At the WC level, PbGe8Si3 [P3m1] (+0.75% shear strain between [1-100] and [11-20]) shows an energy relative to the unstrained cell of 0.032 meV/atom and a shear stress of 0.127 GPa.

At the r2SCAN+rVV10 level, rhombohedral rubidium hexafluorotungstate(V) [R-3] (remark: doubtful: the cells may be in different spin or electronic states, so their differences needn't come from the stated change) shows a formation energy of -2.9 eV/atom. As measured, RbWF6 (phase not stated) has a formation enthalpy of -2236 kJ/mol (single crystal).

According to MACE-MPA-0 (machine-learned potential), tetragonal RuCu2Al4 [I4/mmm] has a volume of 15 Å³/atom.

At the r²SCAN level, hexagonal PdAg [P-6m2] shows a density of states within about 0.2 eV of the Fermi level of 0.448 states/eV per atom, a mean Fermi velocity of 6.959 10⁵ m/s, a Drude plasma energy (mean over directions) of 6.432 eV, a Drude plasma energy (in the basal plane) of 6.603 eV, a Drude plasma energy (along c) of 6.076 eV and a resistivity times mean free path, ρλ (mean over directions) of 9.279 10⁻¹⁶ Ω m².

At the GGA-PBEsol level, TaNbMoPd [F-43m] shows a formation energy of -0.1 eV/atom.

At the HSE level, rhombohedral silver indium selenide [R-3m] ((11-20) biaxial strain, ε = -1.5%) shows an energy relative to the unstrained cell of 3.376 meV/atom and a mean in-plane stress, positive in tension of -1.606 GPa.

At the r²SCAN level, wurtzite ZnO [P63mc] shows a volume of 12 Å³/atom. In experiments on it, the volume is 11.90 Å³/atom (298 K, diffraction).

At the RPA@r2SCAN level, rhombohedral InAlPAs [R3m] shows a formation energy of -0.5 eV/atom.

According to TPSSh, tetragonal RbAgTe [P4/nmm] has a volume of 33 Å³/atom.

According to r²SCAN, BeCd3Te4 [P-43m] has a mean electronic relative permittivity of 7.428, a long-wavelength refractive index (mean over directions) of 2.725 and a birefringence (extraordinary less ordinary index) of 0.000.

According to PBEsol+DMFT, LaMn2GeSi [I4mm] has a largest lasting moment of a d shell in the paramagnet of 2.129 μB and a largest instantaneous moment of a d shell of 2.744 μB.

According to PBEsol+D3(BJ), rhombohedral K2CdSnBr6 [R3] (remark: doubtful: it includes the strain energy of another functional's geometry) has a formation energy of -1.4 eV/atom.

According to GGA-PBEsol, rhombohedral copper indium telluride [R3m] has a mean Fermi velocity of 4.130 10⁵ m/s.

At the r²SCAN level, CsAlS2 [C2/c] (+0.8% uniaxial strain along [010]) shows a theoretical smallest direct gap of 4.082 eV.

At the GGA-PBEsol level, orthorhombic LaZnGaAl2 [Imm2] (remark: without LO-TO splitting) shows a highest zone-center phonon of 347 cm-1.

At the GFN1-xTB (tight binding) level, Ga3AlP2As2 [P3m1] (+2.4% uniaxial strain along [1-100]) shows a volume of 23 Å³/atom.

At the GGA-PBEsol level, MgCd2Zn2Te5 [R3m] shows a formation energy of -0.5 eV/atom.

According to r2SCAN+rVV10, monoclinic HfTiSe3S [C2] has a formation energy of -1.5 eV/atom.

According to r²SCAN, cubic TiAu2Al [Fm-3m] has a mean Fermi velocity of 4.566 10⁵ m/s.

At the r²SCAN level, monoclinic Y3AlIn2O9 [Cc] shows an electron effective mass of 0.43 m_e.

According to HSE, rhombohedral magnesium cyanamide [R-3m] (uniaxially strained by -3% along [11-20]) has a theoretical band gap of 4.8 eV.

At the OFR2 level, monoclinic Cu2SiSe3 [Cc] shows a theoretical smallest direct gap of 0.425 eV.

According to GGA-PBEsol, trigonal Ba3SrNb2O9 [P-3m1] ((10-10)-plane biaxial strain: -4.5%, cell clamped out of plane) has a theoretical band gap of 3.0 eV.

At the optB88-vdW level, tetragonal BaPb2SnTe4 [P4/mmm] shows a theoretical smallest direct gap of 0.893 eV.